Computed values

| Compound | Space group | Functional | Orientation-averaged shear modulus G [GPa] | Young's modulus of a randomly oriented polycrystal [GPa] | Poisson's ratio of a randomly oriented polycrystal | c11 [GPa] | c12 [GPa] | c13 [GPa] | experimental value |
|---|---|---|---|---|---|---|---|---|---|
| uvarovite (Ca3Cr2Si3O12) | - | PBE+D3 | 88.0 | 221 | 0.257 | 289 | 82.7 | 82.7 | shear modulus 92 GPa (uvarovite garnet), C11 304 GPa (uvarovite, garnet, single crystal, 298 K), C12 91 GPa (uvarovite, garnet, single crystal, 298 K) |
| Lu2O3 | Ia-3 | optB88-vdW | 70.2 | 183 | 0.304 | 235 | 116 | 116 | shear modulus 69.31 GPa (Mn2O3 type, polycrystal, 293 K, 96% dense, resonance), Young's modulus 204 GPa (powder, sonic resonance), Poisson's ratio 0.287 (293 K) |
| gamma'-MoC | - | HSE06+D3 | 152 | 404 | 0.331 | 610 | 186 | 368 | MoC (phase not stated): Poisson's ratio 0.2038 (298 K, sample density 7.60 g/cm3, not fully dense) |
| cubic RbBH4 | F-43m | r2SCANh | 8.70 | 21.7 | 0.245 | 34.4 | 4.0 | 4.0 | - |
| YAlO3 | Pnma | RPBE | 106 | 265 | 0.252 | 282 | 121 | 106 | - |
| ilmenite MgTiO3 | - | r2SCAN+D4 | 96.7 | 246 | 0.273 | 349 | 148 | 93.0 | - |
| zinc-blende AlP | F-43m | PBEsol | 45.7 | 117 | 0.276 | 128 | 66.2 | 66.2 | - |
| eitelite Na2Mg(CO3)2 | - | BLYP | 31.7 | 80.4 | 0.270 | 157 | 41.5 | 18.5 | - |